Computed values

| compound | space group | experiment | functional | V/N [Å3/atom] |
|---|---|---|---|---|
| BiInNi₂ | Pmn2₁, orthorhombic | - | PET-OMat-S (machine-learned potential) | 17.7 |
| Ta2NbN3 | P-6 | - | PBEsol | 11.2 |
| Pb₅Se₄Te | C2/m, monoclinic | - | PBEsol | 29.4 |
| CRe₂SiY | Cmcm, orthorhombic | - | revPBE | 15.9 |
| ZrN | P63/mmc | ZrN (Fm-3m): volume = 11.99 Å³/atom (diffraction) | PBEsol | 11.8 |
| PtTe | R3̄m, rhombohedral | volume = 22.65 Å³/atom (diffraction) | SevenNet-l3i5 (machine-learned potential) | 23.7 |
| Al₁₂Hf₃Zr | Amm2, orthorhombic | - | r2SCAN | 16.9 |
| Cl₂CsK | P4/mmm, tetragonal | - | PET-MAD-S 1.6 (machine-learned potential) | 31.8 |
| marcasite iron ditelluride | Pnnm, orthorhombic | volume = 21.44 Å³/atom (diffraction) | MACE-MPA-0 (machine-learned potential) | 20.6 |
| O₆SnSr₂Ti | I4/m, tetragonal | - | PBEsol | 12.5 |
| FeCo4 | C2/m | - | PET-OMat-S (machine-learned potential) | 11.0 |
| chalcopyrite cadmium germanium arsenide | - | - | r2SCAN | 25.2 |
| 4H-SnS2 | P63mc | - | LDA | 21.8 |
| L10 FeNi | - | volume = 11.49 Å³/atom (diffraction) | MACE-MPA-0 (machine-learned potential) | 11.4 |
| rhombohedral tungsten disulfide | - | volume = 17.74 Å³/atom (diffraction) | PBE+D3(BJ) | 17.4 |
| KNa3Te2O6 | P-3 | - | r2SCAN | 16.3 |
| MnW | Cmm2, orthorhombic | - | PBEsol | 13.4 |
| Cd₂Hg₂Te₅Zn | R3m, rhombohedral | - | Stillinger-Weber (force field) | 32.6 |
| Ge₃Sn | P3m1, trigonal | - | PET-OMat-S (machine-learned potential) | 27.1 |
| WC | P63mc | WC (P-6m2): volume = 10.38 Å³/atom (diffraction) | r2SCAN | 12.5 |
| K₂NbO₆Ta | I4mm, tetragonal | - | LDA | 12.4 |
| Ga2Al2SiO8 | C2/m | - | PBEsol | 9.9 |
| S₅Se₃Sn₃Zr | P1, triclinic | - | PBE+D3(BJ) | 23.5 |
| InP (indium phosphide) | - | volume = 25.27 Å³/atom (diffraction) | LDA | 24.7 |